| Compound | Symmetry | Case | Functional | Remark | Result | experimental value |
|---|---|---|---|---|---|---|
| Janus SnSSe | No. 156 | atomically thin sheet, 5 layers | DFT-LDA | doubtful: the gap is so narrow that the bands may be crossed or inverted | calculated smallest direct gap 0.538 eV | - |
| Os2Zr | No. 194 | W substituting for Zr (W_Zr), 1 in 12 | DFT (PBEsol) | - | substitution energy 2.23 eV | - |
| FePS3 | No. 12 | atomically thin sheet, 1 layer | DFT-LDA | - | WF 5.35 eV | FePS3 (monoclinic layered, C2/m): work function = 5.35 eV ((001) face, ARPES secondary electron cutoff) |
| TiCu6Al | Pmm2 | neutral Cu vacancy (site 1 of 4), 32-atom cell | DFT (PBEsol) | - | mean outward NN displacement Δr around the defect -0.026 Å; largest displacement of a host atom 0.119 Å | - |